RbSrCO₃F in P-6m2 by DFT (LDA) => atomic volume 15.5 Å³/atom [experiment: volume = 16.65 Å³/atom (293 K, diffraction)]
Ta2AlC MAX phase in P63/mmc by HISS => atomic volume 14.1 Å³/atom
Li3Tl in Fm-3m, -0.5% biaxial strain in the (111) plane by DFT (PBEsol) => atomic volume 17.7 Å³/atom [experiment: unstrained Li3Tl (Fm-3m): volume = 18.55 Å³/atom (diffraction)]
Sn₂SiGe₃ in P3m1 by PET-MAD-S 1.6 (machine-learned potential) => atomic volume 26.4 Å³/atom
ScHfZnGa in P4mm by rev-vdW-DF2 => atomic volume 18.0 Å³/atom
calcium metavanadate (CaV₂O₆) in C2/m, under uniaxial strain of +1% in the [001] direction by vdW-DF2 => atomic volume 15.1 Å³/atom
CdZn2SSe2 in Imm2 by DFT (r2SCAN) => atomic volume 23.5 Å³/atom
InB3N4 in Cm, -1% biaxial strain in the (001) plane by SevenNet-l3i5 (machine-learned potential) => atomic volume 9.0 Å³/atom
CsCl-type InLa in Pm-3m by DFT (PBEsol) => atomic volume 29.5 Å³/atom
ZrRhNiCu in Pmmm by SG4 => atomic volume 13.8 Å³/atom
InGaAlVAs4 in Pm, +1.6% uniaxial strain along [100] by DFT (PBEsol) => atomic volume 24.1 Å³/atom
AgZnVO4 in I-4 by SevenNet-0 (machine-learned potential) => atomic volume 16.1 Å³/atom
Na₂GeN₂ in I4/mmm, +1.5% isotropic strain within the (100) plane by hybrid DFT (HSE06) => atomic volume 16.9 Å³/atom
NiCu₅ in C2/m by DFT (PBEsol) => atomic volume 11.1 Å³/atom
calcium perrhenate (CaRe₂O₈) in P-3m1 by r²SCAN+rVV10 => atomic volume 15.4 Å³/atom
PbMg₂HgTe₄ in P2/m by hybrid DFT (HSE06) => atomic volume 29.2 Å³/atom
Ti₃InGa₂ in P4/mmm by PET-OMAD-S (machine-learned potential) => atomic volume 16.2 Å³/atom
GeVTe₃ in R-3 by r²SCAN+rVV10 => atomic volume 28.4 Å³/atom
YCuGa₅ in P4/mmm by r²SCAN+rVV10+SOC => atomic volume 17.6 Å³/atom
Ga₃Bi₃Te₄Se₂ in P-1 by MACE-MPA-0 (machine-learned potential) => atomic volume 30.6 Å³/atom
Zn₃MoO₆ in R3, +2% isotropic strain within the (0001) plane by DFT (PBEsol) => atomic volume 11.5 Å³/atom
Li6PO5I in F-43m by SevenNet-0+D3(BJ) (machine-learned potential) => atomic volume 11.4 Å³/atom
ordered Mg₀.₈Zn₀.₂S₀.₄Se₀.₆ in Imm2 by PET-MAD-S 1.6 (machine-learned potential) => atomic volume 24.1 Å³/atom
RuPt₂Zn in P4/mmm by DFT (r2SCAN) => atomic volume 14.4 Å³/atom
ordered Hf₀.₅Zr₀.₅SeTe in Cm, +3% isotropic strain within the (100) plane by HSE06+D3(BJ) => atomic volume 27.2 Å³/atom
TiP-type HfP in P63/mmc by DFT (PBEsol) => atomic volume 17.5 Å³/atom
SrAgCuSi₂ in F222 by hybrid DFT (HSE06) => atomic volume 19.0 Å³/atom
ordered AlAs₀.₅Sb₀.₅ in I-42d, -1.2% isotropic strain within the (001) plane by PET-MAD-S 1.6 (machine-learned potential) => atomic volume 25.7 Å³/atom
baddeleyite (zirconia), at p = 15 GPa by WC => atomic volume 10.5 Å³/atom [experiment: ZrO2 (P21/c) at ambient pressure: volume = 11.88 Å³/atom (diffraction)]
In3GaSe3S in Cm, at 6 GPa by r²SCAN+D3(BJ) => atomic volume 24.0 Å³/atom
SnGe7 in I-42m by r²SCAN+rVV10+SOC => atomic volume 24.0 Å³/atom
Al6PAs5 in P-4m2, at 2 GPa by TM => atomic volume 21.7 Å³/atom